How well do first-principles methods describe CrCl3 (P3212)?

Lattice constant a: calculated: rev-vdW-DF2 5.941 Å; rVV10 6.005 Å | lab: 6 Å (hexagonal CrCl3 type); 6.01 Å (CrCl3 type (D0_4))
Volume: calculated: rev-vdW-DF2 23.55 Å³/atom | lab: 22.60 Å³/atom (diffraction)
Lattice constant c: calculated: rev-vdW-DF2 18.48 Å | lab: 17.3 Å (hexagonal CrCl3 type)